Computed values

Nb2Si [I4/mcm], (100)-oriented surface, 9.2 Å film by MVS → electronic DOS in a window of about ±0.2 eV centered on the Fermi energy 0.753 states/eV per atom
Pt5Se7STe2 [P-1], close pair by HSE06+D3(BJ) (remark: doubtful: it includes the strain energy of another functional's geometry) → binding energy E_b of the defect pair (negative for attraction) -0.026 eV
PbZnSeTe [P2/m] by DFT (r2SCAN) → average volume per atom 26 Å³ per atom
MgNiP [P4/nmm], Ca_Mg defect, 1 in 16 by DFT-PBEsol → electronic DOS in a window of about ±0.4 eV centered on the Fermi energy 0.539 states/eV per atom
Ta3W2C5 [Immm] by MACE-MPA-0 (machine-learned potential) → average volume per atom 11 Å³ per atom
IrN2 (iridium pernitride) [P21/c], Si_Ir defect, 1 in 12 by hybrid DFT (HSE06) → calculated largest spacing between adjacent energy levels near the Fermi level 0.572 eV, calculated gap between the highest occupied and lowest unoccupied levels 0.000 eV
La2Ir [P-3m1] by DFT-PBEsol → calculated bandgap 0.0 eV
Cu2HgSiS4 [Pmn21] by sX-LDA → calculated largest spacing between adjacent energy levels near the Fermi level 1.730 eV, calculated gap between the highest occupied and lowest unoccupied levels 1.730 eV
NiAs-type NbS [P63/mmc], (10-10) surface, 16.9 Å film by r²SCAN+D3(BJ)-ATM → E_vac − E_F 4.1 eV
Hg4S2SeTe [Pmm2], neutral S interstitial, 32-atom cell by DFT (r2SCAN) → displacement d_max of the most displaced host atom 1.222 Å
CsTiSeS2 [P-1] by DFT-PBEsol → K_0 19 GPa
CaHfNi2 [P4/mmm] by HSE12s → electronic DOS in a window of about ±0.4 eV centered on the Fermi energy 0.469 states/eV per atom
CaYRhPd [F-43m], neutral Pd_Ca defect, 32-atom cell by hybrid DFT (HSE06) → electronic DOS in a window of about ±0.4 eV centered on the Fermi energy 0.365 states/eV per atom
In2Sb2SeTe5 [Cm], neutral Te_In defect (6-fold site), 30-atom cell by DFT (LDA) → electronic DOS in a window of about ±0.4 eV centered on the Fermi energy 0.284 states/eV per atom
Nb2W4PtAl [Pm] by DFT-PBEsol → average volume per atom 16 Å³ per atom
CdMg2S3 [Cm] by DFT-PBEsol → cell parameter a 7.030 Å, b 4.060 Å, unit-cell parameter c 10.06 Å, ρ_calc 3.060 g cm⁻³, average nearest-neighbour interatomic distance 2.459 Å, average nearest-neighbor distance around Mg (CN = 4) 2.453 Å
Pd2CuAl [Pmmm] by hybrid DFT (HSE06) → calculated bandgap 0.0 eV
Pd2AgCuIn [R3m], neutral Ag-on-In antisite, 35-atom cell, from the pure elements by DFT-PBEsol → formation energy E_f -0.4 eV
WMo2Te6 [P-6m2], neutral Mo_W defect, 36-atom cell by SCAN0 → calculated largest spacing between adjacent energy levels near the Fermi level 2.103 eV, calculated gap between the highest occupied and lowest unoccupied levels 2.103 eV
orthorhombic MnCoGe by r²SCAN+rVV10 → electronic DOS in a window of about ±0.4 eV centered on the Fermi energy 0.303 states/eV per atom, spin polarization near the Fermi level 17.39 %, highest spin magnetic moment among all atomic sites 3.574 μB [measured: ordered moment = 3.54 μB (for Mn, 1.2 K, neutron powder diffraction)]
K2NaCrF6 [Fm-3m], (110)-oriented surface, 5.8 Å film by r²SCAN+rVV10 (remark: doubtful: it includes the strain energy of another functional's geometry) → surface energy γ 0.6 J/m^2
GdPd2Si [Pnma], (100) surface, 3.7 Å film by hybrid DFT (HSE06) → calculated bandgap 0.0 eV
V2Rh3 [Immm], (110)-oriented surface, 4.3 Å film by r²SCAN+SOC → electronic DOS in a window of about ±0.2 eV centered on the Fermi energy 1.002 states/eV per atom
MgRuNiAl [F-43m], (110)-oriented surface, 8.4 Å film by r²SCAN+rVV10 (remark: doubtful) → electronic DOS in a window of about ±0.2 eV centered on the Fermi energy 0.708 states/eV per atom
RbCaH3 [Pm-3m], Sr substituting for Ca, 1 in 8 by BLYP → substitutional energy 0.3 eV
MgY2Sc [P4mm], neutral Mg-on-Sc antisite, 32-atom cell, from the pure elements by PET-OMAD-S (machine-learned potential) → formation energy E_f -0.1 eV
Fe8Al2Si [C2/m], (001)-oriented surface, 10.6 Å film by DFT (r2SCAN) (remark: doubtful) → E_vac − E_F 4.1 eV
Zr3In [I4/mmm] by DFT (r2SCAN) → electronic DOS in a window of about ±0.4 eV centered on the Fermi energy 0.881 states/eV per atom
SrAu2Cu [R-3m], Ag_Cu defect, 1 in 8 by DFT-PBEsol → electronic DOS in a window of about ±0.4 eV centered on the Fermi energy 0.303 states/eV per atom
Co2PtNiCu4 [P3m1], (11-20) surface, 5.1 Å film by DFT-PBEsol → surface energy γ 2.1 J/m^2
zircon lutetium orthovanadate, P_O defect, 4.17% P by DFT-PBEsol → calculated gap between the highest occupied and lowest unoccupied levels 0.281 eV
Hg3Zn5S3Se5 [P3m1], neutral Va_Se defect (site 5 of 5), 48-atom cell, from the pure elements by DFT (r2SCAN) → formation energy E_f 3.8 eV